First-principles data

crystal; symmetry; functional; result; expt.
CeVO4; I41/amd, no. 141; PBEsol; volume 14.1 Å³/atom; volume 14.62 Å³/atom (diffraction)
perovskite KTaO3; -; HSE06+D3; highest phonon at Γ with LO-TO splitting 835 cm⁻¹; -
Na2ZnGe2S6; Cc, no. 9; r2SCAN+rVV10; formation energy -0.84 eV/atom; -
BaIrO3; Pm-3m; HSE06; volume 12.9 Å³/atom; volume 13.79 Å³/atom (diffraction)